When lithium incorporated on the beryllium sublattice (Li_{Be}) in Be2Hf in P6/mmm (substituted fraction x = 1/24) is calculated with r2SCAN, the lattice constant a is 3.801 Å, the unit-cell parameter c is 3.165 Å, the average distance from the impurity site to the 3 nearest atoms is 2.262 Å and the change in average atomic volume is 1.206 %.
When N substituting for C (next to 2 Cr, 3 Ta and 1 Ti) in Ti2CrTa3C6 in P-1 (1 in 12) is calculated with PBEsol, the lattice constant a is 3.088 Å, the unit cell dimension b is 5.274 Å, the unit-cell parameter c is 8.098 Å, the average distance from the impurity site to the 6 nearest atoms is 2.192 Å and the change in average atomic volume is -0.162 %.
We ran r2SCAN on LaPtNi2 in C2/m and found that its lattice constant a is 8.970 Å, its unit cell dimension b is 5.179 Å and its unit-cell parameter c is 9.078 Å.
We ran r2SCAN on Ga substituting for Cd (next to 1 S and 3 Te) in Cd3Zn5S2Te6 in Cm (1 in 6) and found that its lattice constant a is 28.99 Å, its unit cell dimension b is 4.294 Å, its unit-cell parameter c is 7.546 Å, its average distance from the impurity site to the 4 nearest atoms is 2.626 Å and its change in average atomic volume is -0.573 %.
We ran r2SCAN on Sc5Co in P-1 and found that its lattice constant a is 3.276 Å, its unit cell dimension b is 5.780 Å, its unit-cell parameter c is 7.692 Å, its density ρ is 3.635 g cm⁻³, its mean NN distance is 2.767 Å and its average distance from Co to its 8 nearest neighbors is 2.711 Å.
When antimony incorporated on the palladium sublattice (Sb_{Pd}) (site 2 of 2) in D022 Pd3In (with 6.67% antimony) is calculated with r2SCAN, the lattice constant a is 4.030 Å, the unit-cell parameter c is 8.095 Å, the average distance from the impurity site to the 12 nearest atoms is 2.891 Å and the change in average atomic volume is 2.777 %.
We ran r2SCAN on Ba2Mg2Sb3 in P-1 and found that its lattice constant a is 4.838 Å, its unit cell dimension b is 9.453 Å and its unit-cell parameter c is 11.27 Å.
We ran r2SCAN on Au6Cu in P4/mmm and found that its lattice constant a is 3.969 Å and its unit-cell parameter c is 8.032 Å.
We ran r2SCAN on bismuth incorporated on the tin sublattice (Bi_{Sn}) in Ta3Sn in Pm-3n (with 25% bismuth) and found that its lattice constant a is 5.308 Å, its average distance from the impurity site to the 12 nearest atoms is 3.008 Å and its change in average atomic volume is 0.762 %.
When La2AgZn4Ge3 in C222 is calculated with r2SCAN, the lattice constant a is 6.111 Å, the unit cell dimension b is 6.119 Å and the unit-cell parameter c is 10.56 Å.
We ran r2SCAN on ZrNi3Zn2 in P-3m1 and found that its lattice constant a is 4.181 Å and its unit-cell parameter c is 10.41 Å.
When P substituting for Te in Hf3Te in P1 (1 in 8) is calculated with r2SCAN, the lattice constant a is 5.546 Å, the unit cell dimension b is 8.367 Å, the unit-cell parameter c is 8.380 Å, the average distance from the impurity site to the 9 nearest atoms is 2.771 Å and the change in average atomic volume is -1.628 %.
When phosphorus incorporated on the oxygen sublattice (P_{O}) in AgNCO in P21/m (substituted fraction x = 1/8) is calculated with r2SCAN+D3(BJ), the lattice constant a is 3.799 Å, the unit cell dimension b is 5.870 Å, the unit-cell parameter c is 5.718 Å, the average nearest-neighbor distance at the doped site is 1.662 Å and the change in average atomic volume is 2.382 %.
In the lab, Na3PSe4 (I-43m) shows a = 7.309 Å (powder). When cubic sodium tetraselenophosphate is calculated with r2SCAN, the lattice constant a is 7.309 Å.
When Bi2InSb3Te9 in P3m1 is calculated with r2SCAN+D3(BJ), the lattice constant a is 4.316 Å and the unit-cell parameter c is 30.88 Å.
When cadmium incorporated on the aluminum sublattice (Cd_{Al}) (site 2 of 2) in Ga2Al3P5 in C2 (substituted fraction x = 1/9) is calculated with r2SCAN, the lattice constant a is 12.30 Å, the unit cell dimension b is 5.469 Å, the unit-cell parameter c is 8.697 Å, the average distance from the impurity site to the 4 nearest atoms is 2.523 Å and the change in average atomic volume is 1.367 %.
Experimentally, Ti5Si3 (P63/mcm) has a = 7.42, c = 5.15 Å (hexagonal, reaction product grain in brazed joint, slight oxygen content, electron diffraction). We ran r2SCAN on Ti5Si3 in P63/mcm and found that its lattice constant a is 7.448 Å and its unit-cell parameter c is 5.116 Å.
When Pt9CuIn2 in P4/mmm is calculated with r2SCAN, the lattice constant a is 3.970 Å and the unit-cell parameter c is 11.91 Å.
We ran HSE06 on BaPdO3 in P63mc and found that its lattice constant a is 5.736 Å, its unit-cell parameter c is 5.309 Å, its density ρ is 6.406 g cm⁻³, its mean NN distance is 2.138 Å and its closest atom–atom distance is 1.986 Å.
We ran r2SCAN on Sc6Te2Se in C2/m and found that its lattice constant a is 11.53 Å, its unit cell dimension b is 3.856 Å, its unit-cell parameter c is 9.246 Å, its density ρ is 4.888 g cm⁻³, its mean NN distance is 2.782 Å and its cell angle beta (conventional cell) is 93.25 degrees.
When Cr3NAs (I4/mcm) is measured, a = 5.36, c = 8.066 Å (tetragonal antiperovskite). When Cr3NAs in I4/mcm is calculated with r2SCAN, the lattice constant a is 5.309 Å, the unit-cell parameter c is 8.107 Å, the density ρ is 7.119 g cm⁻³, the mean NN distance is 2.062 Å and the closest atom–atom distance is 1.949 Å.
We ran r2SCAN on tellurium incorporated on the phosphorus sublattice (Te_{P}) in Ba4Au2AsP in P2/m (substituted fraction x = 1/4) and found that its lattice constant a is 8.159 Å, its unit cell dimension b is 4.780 Å, its unit-cell parameter c is 8.272 Å, its average distance from the impurity site to the 6 nearest atoms is 3.431 Å and its change in average atomic volume is 1.279 %.
We ran r2SCAN on cadmium incorporated on the yttrium sublattice (Cd_{Y}) in ThSi2-type yttrium disilicide in I41/amd (substituted fraction x = 1/18) and found that its lattice constant a is 3.997 Å, its unit-cell parameter c is 14.44 Å, its average distance from the impurity site to the 12 nearest atoms is 3.072 Å and its change in average atomic volume is 0.236 %.
When arsenic incorporated on the sulfur sublattice (As_{S}) in SiSSe in C2/m (with 6.25% arsenic) is calculated with HSE06+D3, the lattice constant a is 11.74 Å, the unit cell dimension b is 5.704 Å, the unit-cell parameter c is 5.690 Å, the average distance from the impurity site to the 2 nearest atoms is 2.345 Å and the change in average atomic volume is 0.144 %.